First-principles data

| Crystal | Symmetry | System | Theory | Remark | Average volume per atom [Å^3/atom] | expt. |
|---|---|---|---|---|---|---|
| Cr5Si | Cmmm, #65 | at 5 GPa | MACE-MPA-0 (machine-learned potential) | - | 11.2 | - |
| BiInNaH | P6_3mc, #186 | - | DFT (r2SCAN) | - | 26.0 | - |
| InHgAgTe3 | Cm, #8 | - | DFT-LDA | - | 32.2 | - |
| Xe (xenon) | P6_3/mmc, #194 | at 2 GPa | rev-vdW-DF2 | - | 46.1 | - |
| CuS (copper monosulfide) | P6_3/mmc, #194 | - | DFT (PBEsol) | - | 14.2 | CuS (Cmcm): volume = 16.71 Å³/atom (8 K, diffraction) |
| RuNdBa2O6 | Fm-3m, #225 | - | SOGGA11 | doubtful | 14.7 | - |
| ZnCdSbN3 | Cm | - | SevenNet-0+D3(BJ) (machine-learned potential) | - | 14.5 | - |
| CoMgK2H6 | P-3m1, #164 | at 7.5 GPa | PET-OMAD-S (machine-learned potential) | - | 11.0 | - |
| Al2B3As3Sb2 | Imm2, #44 | +2% uniaxial strain along [010] | DFT (PBEsol) | - | 19.0 | - |
| RhNi7 | Fm-3m | -0.8% biaxial strain in the (001) plane | DFT (PBEsol) | - | 10.8 | - |
| Ti3PbO7 | P2_1/m, #11 | -2% uniaxial strain along [100] | PET-MAD-S 1.6 (machine-learned potential) | - | 12.0 | - |
| Ir2FeMo | P4/mmm, #123 | -1.2% uniaxial strain along [001] | DFT (r2SCAN) | - | 13.4 | - |
| MoSe2 (molybdenum diselenide) | C2/m, #12 | - | r2SCAN+rVV10 | - | 21.1 | - |
| Pt5CuP | P4/mmm | - | BEEF-vdW | - | 15.4 | - |
| Fe2Co2Cu5Au3 | Cm | -1.5% biaxial strain in the (001) plane | EAM (force field) | - | 12.9 | - |
| V2MgO2F8 | C2/m, #12 | -2% biaxial strain in the (001) plane | rev-vdW-DF2 | - | 13.9 | - |